The (110) facet of W2MoGe3Si3 (#107) (9.2 Å thick layer) was studied in HSE06 (remark: doubtful: it includes the strain energy of another functional's geometry), where its γ_surf equals 2.2 J/m². Within HSE06, Fe substituting for Mo in a sheet of ZnMoF6 (1 in 4) (remark: doubtful) is found to have a calculated largest energy gap near the Fermi level of 1.276 eV. La2Ni3Ge (#187) was studied in PET-OMat-S (machine-learned potential), where its ΔEf equals -0.5 eV atom⁻¹. A neutral B interstitial in MgNi4Zn (F-43m) (24-atom cell, from the pure elements) was studied in r²SCAN, where its ΔEf equals 0.8 eV. Within r2SCAN+rVV10, MgScCu2 (P63/mmc) is found to have a volume per atom of 16 Å^3/atom. Ba2PtCuZn6 (#166) was studied in GGA-PBEsol, where its mean density of states in a window of roughly ±0.4 eV centred on EF equals 0.511 states/eV per atom. The (100) surface of ZrVSe4 (P21) (11.1 Å film) was studied in r²SCAN (remark: doubtful: the cells may differ in a second way, such as a distortion that only some of them made, so their differences needn't come from the stated change), where its mean density of states in a window of roughly ±0.2 eV centred on EF equals 0.416 states/eV per atom, its spin polarization near the Fermi level equals 61.94 % and its maximum spin magnetic moment on a single atom equals 1.398 Bohr magnetons. Within mBEEF, a neutral aluminum monovacancy (site 1 of 2) in In4GaAl2As7 (#1) (28-atom simulation cell, with respect to the elemental phases) (remark: doubtful: it includes the strain energy of another functional's geometry) is found to have a ΔEf of 4.4 eV. Ag2SnSi3As6 (P1) was studied in r²SCAN, where its ΔEf equals 0.0 eV atom⁻¹. Hf3Ir2RhAl3 (P-62m) was studied in MACE-MPA-0 (machine-learned potential), where its K0 equals 170 GPa. Within r²SCAN, a neutral As vacancy in Ga4NP2As (Pmm2) (32-atom cell, from the pure elements) is found to have a ΔEf of 2.5 eV. Measurements on GaAl2N3 (alloy, P63mc) find a band gap of 4.87 eV (film, optical transmittance and reflectance). Within r²SCAN, the (100) facet of GaAl2N3 (#119) (6.3 Å thick layer) is found to have a calculated energy gap of 2.6 eV.